Calculated properties

compound & space group & system & functional & remark & calculated energy band gap [eV] & expt. \\
\hline
HfZrB2 & Amm2 & - & r²SCAN & - & 0.00 & - \\
Mo₅Ge₂Si₃ & P4/mmm & - & HSE06 & - & 0.00 & - \\
GaAlNP & R3m & +1% biaxial strain in the (0001) plane, other dimensions held & BLYP+D3(BJ) & - & 0.00 & - \\
In₄NSbAs₂ & Pm & - & rMS-RPBEl & - & 0.00 & - \\
Al₂O₃ (aluminum oxide) & R3m & - & LAK & - & 5.34 & Al2O3 (R-3c): band gap 8.8 eV \\
AuTaO₃ & R3̄c & using the AgTaO₃ cell parameters & HSE06 & - & 2.08 & - \\
SiSbTe3 & R-3 & - & DD-r2SCANH & - & 0.96 & band gap 0.6 eV (powder, optical absorption edge) \\
InGaSb₂ & Pmm2 & - & HSE06 & - & 0.00 & Ga0.5In0.5Sb (alloy, F-43m): band gap 0.34 eV \\
MoC (molybdenum monocarbide) & Cmcm & at p = 4 GPa & LDA (VWN) & - & 0.00 & MoC (phase not stated) at ambient pressure: band gap 0 eV (a metal, no gap) \\
YO (yttrium monoxide) & P6₃/mmc & - & HSE06 & - & 0.00 & - \\
Ti₂MoAl & P4₂/mmc & - & HSEsol & - & 0.00 & - \\
trigonal Se & P3121 & +3% biaxial strain in the (0001) plane & HSE06+D3(BJ) & - & 1.86 & unstrained Se (P3121): band gap 1.86 eV \\
Ag₂CdSnSe₃S & Pm & - & HISS & doubtful: this method may have relaxed the cell to another structure than the given one & 0.42 & - \\
La₃GeTe₂ & P3̄m1 & - & r2SCAN+SOC & - & 0.00 & - \\
NaGaS₂ & P3̄m1 & using the NaInS₂ cell parameters & HSE12 & - & 2.67 & - \\
CN & Pnnm & (010) in-plane biaxial strain of -4.5% & HSE06 & - & 5.66 & - \\
WNi₂Cu & P4/mmm & - & HSE06 & - & 0.00 & - \\
Al₃P₂Sb & P4̄m2 & - & PBEsol & - & 0.54 & - \\
stannite CZTSe & - & (110) in-plane biaxial strain of -1% & LDA & - & 0.00 & unstrained Cu2ZnSnSe4 (tetragonal, I-4): band gap 1.0 eV \\
Al₂PBi & I4̄2d & - & HSE06 & - & 1.46 & - \\
SrMgIn₂Zn₂ & P3̄m1 & - & PBEsol & - & 0.00 & - \\
TiTa₃Nb₄ & P4/mmm & - & HISS & - & 0.00 & - \\
Ga (gallium) & R3̄m & at p = 1 GPa & HSE06 & - & 0.00 & Ga (Cmce) at ambient pressure: band gap 0 eV (a metal, no gap) \\
AsOF & Pna2₁ & - & PBEsol+D3(BJ) & - & 4.06 & - \\